Computed values

Task: estimate the MACE-MPA-0 (machine-learned potential) result for BeZn<sub>2</sub>CdSeTe<sub>3</sub> (Pm).
Answer: V/N 28 Å³/atom

Q: What does r2SCAN+D4 give for MgHg<sub>2</sub>Zn<sub>3</sub>S<sub>6</sub> (P3m1) (pressure: 1 GPa)?
A: The V/N is 22 Å³/atom.

Task: estimate the PET-OMat-S (machine-learned potential) result for c-zirconia.
Answer: V/N 11 Å³/atom
As measured, it has a volume of 11.34 Å³/atom (diffraction).

Task: estimate the r²SCAN result for ordered Mo<sub>0.75</sub>W<sub>0.25</sub>N (P-6m2) (uniaxial strain ∥ [11-20]: +0.8%).
Answer: V/N 10 Å³/atom

Q: What does rev-vdW-DF2 give for FeNi3Al4 (P4/mmm) (+2.4% biaxial strain in the (100) plane)?
A: The V/N is 12 Å³/atom.

Task: estimate the GGA-PBEsol result for LiZr3 (Cmcm).
Answer: V/N 21 Å³/atom

Task: estimate the DFT-LDA result for SbTe (I4/mmm).
Answer: V/N 31 Å³/atom

Q: What does r²SCAN give for Hf<sub>3</sub>TaN<sub>4</sub> (Pmm2)?
A: The V/N is 11 Å³/atom.

Task: estimate the GFN1-xTB (tight binding) result for GeSi<sub>5</sub>C<sub>6</sub> (C222).
Answer: V/N 11 Å³/atom

Task: estimate the HSE12s result for InMnSn (P4/nmm).
Answer: V/N 24 Å³/atom

Task: estimate the SevenNet-l3i5 (machine-learned potential) result for CdHe<sub>2</sub>HfF<sub>6</sub> (Fm-3m).
Answer: V/N 15 Å³/atom

Q: What does r²SCAN give for Sr<sub>3</sub>Fe<sub>2</sub>O<sub>5</sub> (Immm) (pressure: 2 GPa)?
A: The V/N is 14 Å³/atom.

Q: What does HSE give for SrMg<sub>2</sub>InGa (Fmm2)?
A: The V/N is 26 Å³/atom.

Task: estimate the r2SCAN+D3(BJ) result for MgPd<sub>2</sub>Au (C2/m).
Answer: V/N 16 Å³/atom

Task: estimate the PET-OMat-S+D3(BJ) (machine-learned potential) result for ordered SrSe<sub>0.8</sub>Te<sub>0.2</sub> (Immm).
Answer: V/N 31 Å³/atom

Q: What does r2SCAN+rVV10 give for KSnClI2 (P21/m)?
A: The V/N is 35 Å³/atom.